## La4FeSb2S10 (Pbcm)
PBE0 results
theoretical minimum vertical gap between the valence and conduction bands: 2.84 eV

## chalcopyrite ZnGeAs2 (I-42d), on the r2SCAN structure
G₀W₀@PBE results
theoretical minimum vertical gap between the valence and conduction bands: 0.72 eV
observed: band gap 1.15 eV

## wurtzite ZnS (P63mc, no. 186), at the r²SCAN equilibrium geometry
DD-r2SCANH with spin-orbit coupling results
theoretical minimum vertical gap between the valence and conduction bands: 4.00 eV
observed: band gap 3.91 eV (2H, 2 K, gap at Gamma)

## trigonal Cs3Sb2Br9 (P-3m1, no. 164)
AM05 results
theoretical minimum vertical gap between the valence and conduction bands: 1.95 eV
observed: band gap 2.36 eV (trigonal)

## orthorhombic Cs2CuNbSe4 (Fddd, no. 70)
r2SCAN0 results
theoretical minimum vertical gap between the valence and conduction bands: 3.82 eV

## PtS (P42/mmc)
PBE+D3 results
theoretical minimum vertical gap between the valence and conduction bands: 0.50 eV
observed: optical gap 0.8 eV (300 K, direct)

## matlockite-type BaClF
DFT-LDA results
theoretical minimum vertical gap between the valence and conduction bands: 5.05 eV

## spinel Er2CdS4
r2SCAN0 results
remark: 4f levels left out
theoretical minimum vertical gap between the valence and conduction bands: 3.07 eV
observed: band gap 1.8 eV (spinel)

## wittichenite BiCu3S3
B3LYP results
theoretical minimum vertical gap between the valence and conduction bands: 2.32 eV
observed: BiCu3S3 (P212121): smallest direct gap 1.18 eV (film, 80 K, optical absorption onset)

## hexagonal InGaO3 (P63/mmc), on the r2SCAN structure
r2SCAN0 results
theoretical minimum vertical gap between the valence and conduction bands: 4.61 eV
observed: InGaO3 (β-Ga2O3 type, C2/m): band gap 3.3 eV (approximate)

## monoclinic Zn2P2S6 (C2/m, no. 12), using the r2SCAN-rVV10 relaxed structure
r2SCAN0 results
theoretical minimum vertical gap between the valence and conduction bands: 4.52 eV

## ZnSe, at the r²SCAN equilibrium geometry
G₀W₀@r2SCAN results
theoretical minimum vertical gap between the valence and conduction bands: 2.76 eV
observed: band gap 2.58 eV (298 K, direct)

## hexagonal BiTeCl (P63mc, no. 186), using the r2SCAN-rVV10 relaxed structure
B3LYP results
theoretical minimum vertical gap between the valence and conduction bands: 2.22 eV
observed: band gap 0.77 eV (an absorption edge that doping may raise slightly, at 5 K, by infrared transmission, on thin flakes)

## NiTa2O6 (P42/mnm), on the r2SCAN+U structure
CAM-B3LYP results
theoretical minimum vertical gap between the valence and conduction bands: 7.64 eV

## cubic AlP, at the r²SCAN equilibrium geometry
LC-ωPBE results
theoretical minimum vertical gap between the valence and conduction bands: 9.01 eV
observed: smallest direct gap 3.6 eV (cubic, 4.2 K, at Γ point)

## orthorhombic LiFePO4 (Pnma, no. 62)
PBE+D3 results
remark: D3 may have made this false
theoretical minimum vertical gap between the valence and conduction bands: 0.51 eV